Computed values

## dinickel phosphide (Fm3̄m)
LDA results
remark: without LO-TO splitting
maximum zone-center phonon frequency (no LO-TO splitting): 382 cm-1

## K₂SrCdBiSb (I2₁2₁2₁), using the K₂CaCdBiSb cell parameters
SevenNet-l3i5 (machine-learned potential) results
remark: without LO-TO splitting
maximum zone-center phonon frequency (no LO-TO splitting): 144 cm-1

## gadolinium orthovanadate (P2/c), using the GdTaO₄ cell parameters
GGA-PBEsol results
remark: without LO-TO splitting
maximum zone-center phonon frequency (no LO-TO splitting): 804 cm-1
expt.: unstrained GdVO4 (I41/a): highest zone-centre phonon = 830 cm⁻¹ (Raman)

## IrAg7 (Fm-3m), +1.5% biaxial strain in the (001) plane
GGA-PBEsol results
remark: without LO-TO splitting
maximum zone-center phonon frequency (no LO-TO splitting): 192 cm-1